Computed values

compound	space group	case	method	remark	result	experiment
MgCdS2	P-4m2	neutral Cd-on-S antisite, 32-atom cell	HSE06	-	theoretical widest gap near the Fermi level 2.491 eV; theoretical gap between filled and empty levels 0.651 eV	-
Cs2SnZn2Te4	No. 2	-	HSE06	-	theoretical widest gap near the Fermi level 0.970 eV; theoretical gap between filled and empty levels 0.970 eV	-
Cd5ZnSe2Te4	No. 156	-	HSE06	-	theoretical widest gap near the Fermi level 1.140 eV; theoretical gap between filled and empty levels 1.140 eV	-
SnGeO3	P21/c	-	B3LYP	-	theoretical widest gap near the Fermi level 3.296 eV; theoretical gap between filled and empty levels 3.296 eV	-
MgCdZn2Te4	No. 6	As_Te (next to 1 Cd, 2 Mg and 1 Zn), x_As = 6.25%	DSH	doubtful: the k-mesh, or the interpolation on it, may be too coarse	theoretical widest gap near the Fermi level 1.787 eV	-
Sr2Sb2O2S3	No. 12	As_S (10-fold site), substitution level 1/9	HSE06	-	theoretical widest gap near the Fermi level 1.540 eV; theoretical gap between filled and empty levels 0.000 eV	undoped Sr2Sb2O2S3 (P21/c): band gap 2.44 eV (powder, diffuse reflectance)
HgZnC4N4S4	No. 1	As_S, substitution level 1/8	HSE06	-	theoretical widest gap near the Fermi level 1.970 eV; theoretical gap between filled and empty levels 1.970 eV; net spin moment of the cell 1 μB; largest spin moment on one atom 0.409 μB	-
CaHgO2	No. 194	In_Ca, substitution level 1/8	r²SCAN+D3(BJ)	-	theoretical widest gap near the Fermi level 2.150 eV; theoretical gap between filled and empty levels 0.000 eV	-
Th3P4-type Zr3N4	-	-	WC	-	theoretical widest gap near the Fermi level 0.575 eV; theoretical gap between filled and empty levels 0.575 eV	band gap 1.6 eV (cubic (c-Zr3N4))
chalcopyrite ZnGeAs2	No. 122	-	GW (G₀W₀@HSE06)	-	theoretical widest gap near the Fermi level 1.175 eV; theoretical gap between filled and empty levels 1.175 eV	band gap 1.16 eV (thermal gap, extrapolated to 0 K, conductivity)
Bi2S3	No. 2	neutral V_Bi (site 3 of 3), 30 atoms/cell	DD-r²SCANH	-	theoretical widest gap near the Fermi level 1.455 eV; theoretical gap between filled and empty levels 0.000 eV	undoped Bi2S3 (orthorhombic, Pnma): band gap 1.3 eV
Ag2In2SiSe6	No. 9	-	DD-PBE0	-	theoretical widest gap near the Fermi level 1.412 eV; theoretical gap between filled and empty levels 1.412 eV	optical gap 1.72 eV (single crystal, 200 K)
Li2PbSnS2Se2	No. 5	neutral H_i, 32 atoms/cell	HSE06	-	theoretical widest gap near the Fermi level 1.897 eV; theoretical gap between filled and empty levels 0.000 eV	-
GeBi2Te4	No. 166	Ag_Bi, substitution level 1/8	HSE06	-	theoretical widest gap near the Fermi level 0.940 eV; theoretical gap between filled and empty levels 0.000 eV	undoped GeBi2Te4 (R-3m): band gap 0.2 eV
SrWO4	C2/c	-	PBEsol+SOC	-	theoretical widest gap near the Fermi level 4.267 eV; theoretical gap between filled and empty levels 4.267 eV	-
honeycomb Li2IrO3	-	Rh_Ir, substitution level 1/6	HSE06	-	theoretical widest gap near the Fermi level 1.531 eV; theoretical gap between filled and empty levels 0.951 eV	undoped Li2IrO3 (C2/m): band gap 0.34 eV (optical conductivity onset)